DFT results

AgSbTe$_{2}$ (R$\bar{3}$m) by r2SCAN+rVV10 => atomic volume 28 Å³ per atom; vs observed: AgSbTe2 (P4/mmm): volume 27.91 Å³/atom (293 K, diffraction)
HfZrAs$_{2}$Te$_{2}$ (Imm2) by r²SCAN => atomic volume 24 Å³ per atom
ordered Hf$_{0.5}$Ti$_{0.5}$Nb$_{3}$ (Cmmm) by r²SCAN => atomic volume 18 Å³ per atom
Ba2PdGa7 (P-4m2) by r²SCAN => atomic volume 22 Å³ per atom
CaSn2Sb2 (R-3m) by r2SCAN+rVV10 => atomic volume 30 Å³ per atom
KSr$_{2}$NbO$_{5}$ (Immm) by r²SCAN => atomic volume 16 Å³ per atom
SrZnGa (C2/m) by r²SCAN => atomic volume 24 Å³ per atom
Cs2Na(CO3)2 (R-3m) by r²SCAN => atomic volume 16 Å³ per atom
CaZrTeO$_{6}$ (P$\bar{3}$1c) by r²SCAN => atomic volume 14 Å³ per atom
Cu3(TeO3)Cl3 (P-1) by r²SCAN => atomic volume 18 Å³ per atom
TiNbB$_{4}$ (P6/mmm) by r²SCAN => atomic volume 9 Å³ per atom
Ba$_{3}$Au$_{2}$Ga$_{2}$ (Immm) by r²SCAN => atomic volume 32 Å³ per atom
PrOs4As12 (Im-3) by r²SCAN => atomic volume 19 Å³ per atom
MnCoNiGa (F$\bar{4}$3m) by r²SCAN => atomic volume 12 Å³ per atom
KNb(PO$_{4}$)$_{2}$ (C2/c) by r²SCAN => atomic volume 14 Å³ per atom; vs observed: KNb(PO4)2 (P21/c): volume 14.96 Å³/atom (diffraction)
Rb$_{2}$HoYSe$_{4}$ (P2/m) by r2SCAN+rVV10 => atomic volume 30 Å³ per atom
Pd5ZnAl6 (P2/m) by r²SCAN => atomic volume 14 Å³ per atom
C14H14B2N2O12Pt (P-1) by r2SCAN+rVV10 => atomic volume 9 Å³ per atom; vs observed: volume 9.90 Å³/atom (173 K, diffraction)
Mn2Ga2Sn (C2/m) by r²SCAN => atomic volume 18 Å³ per atom
Pd8ZnSe2 (Cm) by r²SCAN => atomic volume 16 Å³ per atom
SrNiSn$_{2}$ (Pnma) by r²SCAN => atomic volume 25 Å³ per atom
YRe$_{4}$B$_{4}$ (P4$_{2}$/nmc) by r²SCAN => atomic volume 12 Å³ per atom
CsCaZnF$_{6}$ (C2/m) by r²SCAN => atomic volume 16 Å³ per atom
Pd$_{2}$PtTe$_{4}$ (C2/m) by r²SCAN => atomic volume 24 Å³ per atom